DFT results

* cubic MoRu12 (#204): r2SCAN ρ_calc 11.76 g/cc, mean nearest-neighbour distance 2.592 Å, a-axis lattice constant 7.177 Å, mean distance d_avg of the 11 nearest atoms from the Ru site 2.691 Å
* MgTi4N5 (Immm): HSE06 calculated band gap 0.00 eV
* ε-bismuth oxide, (001) in-plane biaxial strain of -3.6%: OFR2 calculated band gap 2.02 eV [measured: unstrained Bi2O3 (δ): band gap = 2.75 eV (indirect)]
* Ta2NbW8 (C2/m): MACE-MPA-0 (machine-learned potential) ΔE_f -0.07 eV atom⁻¹
* tetragonal Hf4ZrCo5 (#123): PBEsol+DMFT largest long-lived d-shell local moment in the paramagnetic state 0.581 μ_B, max. instantaneous d moment 1.530 μ_B, mass enhancement m*/m 1.792
* Nb6AlPb (Pm-3): PBEsol lowest q = 0 optical phonon frequency ν_opt (minus sign if imaginary) 56.27 cm-1
* orthorhombic lead hafnate (#46): PBE0 calculated band gap 3.90 eV [measured: PbHfO3 (perovskite, Pbam): band gap = 3.4 eV (optical measurement)]
* trigonal La2GeBr2 (#164), +3.38% [1-100]/[11-20] shear strain: HSE06+D3 mean nearest-neighbour distance 3.057 Å, shortest Br–neighbor distance in the first coordination shell 3.081 Å, distance from Br to its farthest first-shell neighbor 3.100 Å
* cubic Ti2CoMg (#216): PET-OMat-S (machine-learned potential) (remark: without LO-TO splitting) highest optical phonon frequency at Γ 328 cm-1
* orthorhombic PtAg2CuSn2 (#71): r2SCAN density of states N(E) averaged over approximately E_F ± 0.2 eV 0.342 states/eV per atom
* monoclinic tantalum diarsenide (#12), +2.25% [010]/[001] shear strain: r2SCAN optical reflectivity at a wavelength of 589 nm 47.16 %, real refractive index (589 nm) 4.681, k at 589 nm 1.778, real refractive index (193 nm) 1.791, k at 193 nm 2.836
* trigonal Mo3MnGa2C2 (#156): PET-OMat-S (machine-learned potential) ΔE_f -0.16 eV atom⁻¹